CsKSnF$_{4}$ (Pnma, orthorhombic) by an optimally tuned hybrid with spin-orbit coupling → calculated energy gap 3.80 eV
Ba$_{2}$TiPoO$_{6}$ (Fm$\bar{3}$m, cubic) by HSE06 hybrid DFT → calculated energy gap 3.36 eV
HfTaTc (P4/nmm) by r2SCAN meta-GGA → calculated energy gap 0.00 eV
cuprite-type Ag$_{2}$O by HSE06 hybrid DFT → calculated energy gap 1.11 eV [observed: band gap 1.2 eV (approximate value)]
TlGeBrF2 (P21/m) by HSE06 hybrid DFT → calculated energy gap 3.83 eV
LiTlHfTe$_{3}$ (Cmcm, orthorhombic) by r2SCAN meta-GGA → calculated energy gap 0.81 eV
CaP$_{3}$ (P$\bar{1}$, triclinic) by r2SCAN meta-GGA → calculated energy gap 0.00 eV
CaBe$_{2}$As$_{2}$ (P$\bar{3}$m1, trigonal) by HSE06+D3 → calculated energy gap 1.17 eV
PbSn(AsO$_{4}$)$_{2}$ (C2/m, monoclinic) by HSE06 hybrid DFT → calculated energy gap 4.44 eV
Mg3MoN4 (Pmn21) by HSE06 hybrid DFT → calculated energy gap 4.26 eV
SrCdAsH (P4/nmm, tetragonal) by HSE06 hybrid DFT → calculated energy gap 1.75 eV
AlSnF$_{5}$ (P4, tetragonal) by HSE06 hybrid DFT → calculated energy gap 5.32 eV
Bi$_{3}$O$_{2}$S$_{2}$Cl (P4/nmm, tetragonal) by HSE06 hybrid DFT → calculated energy gap 1.28 eV
NaPt3AlGe (Imm2) by r2SCAN meta-GGA → calculated energy gap 0.00 eV
La$_{4}$NiN$_{4}$ (I4/mmm, tetragonal) by r2SCAN meta-GGA → calculated energy gap 0.00 eV
CsLaO2 (P63/mmc) by GW (G0W0@r²SCAN) → calculated energy gap 4.71 eV
La$_{2}$NI$_{2}$Br (Ibam, orthorhombic) by HSE06 hybrid DFT → calculated energy gap 3.66 eV
1T-PdTe$_{2}$ by r²SCAN+rVV10 → calculated energy gap 0.00 eV [observed: band gap 0 eV (a metal, no gap)]
Li$_{2}$Cd$_{3}$SiSb$_{4}$ (I$\bar{4}$2m, tetragonal), start: r²SCAN by GW (G0W0@r²SCAN) → calculated energy gap 0.78 eV
Cs$_{2}$PoO$_{3}$ (P2$_{1}$/c, monoclinic) by r2SCAN meta-GGA → calculated energy gap 3.53 eV
LiAsP$_{2}$O$_{7}$ (P$\bar{1}$, triclinic) by DD-r²SCANH with spin-orbit coupling → calculated energy gap 7.79 eV
trirutile MgTa$_{2}$O$_{6}$ by r2SCAN meta-GGA → calculated energy gap 3.40 eV [observed: band gap 4.28 eV (absorption edge in optical transmission)]
monoclinic Ag₂S₄SbTm (C2) by r²SCAN+rVV10 (remark: 4f levels left out) → calculated energy gap 1.19 eV
Pb$_{4}$SCl$_{6}$ (Imm2, orthorhombic) by HSE06 hybrid DFT → calculated energy gap 3.12 eV [observed: optical gap 2.5 eV (Pb4SeBr6 type, reflection spectra)]
KBi$_{2}$CuS$_{4}$ (C2/m, monoclinic) by DD-r²SCANH with spin-orbit coupling → calculated energy gap 1.34 eV
PdAl (P213) by r2SCAN meta-GGA → calculated energy gap 0.00 eV
LiMgInSn (P4mm, tetragonal) by DFT (PBEsol) → calculated energy gap 0.00 eV
PbBrF (P4/nmm) by HSE06+D3 → calculated energy gap 3.54 eV
K$_{5}$Ti$_{3}$O$_{6}$F$_{5}$ (P2$_{1}$, monoclinic) by r²SCAN+rVV10 → calculated energy gap 1.54 eV
K$_{3}$VS$_{4}$ (Pnma, orthorhombic) by HSE06 hybrid DFT → calculated energy gap 2.60 eV
Si$_{2}$B$_{3}$P$_{3}$ (R3m, rhombohedral) by r2SCAN meta-GGA → calculated energy gap 0.38 eV
Rb$_{2}$Na$_{2}$BaP$_{2}$ (R$\bar{3}$m, rhombohedral) by HSE06 hybrid DFT → calculated energy gap 0.70 eV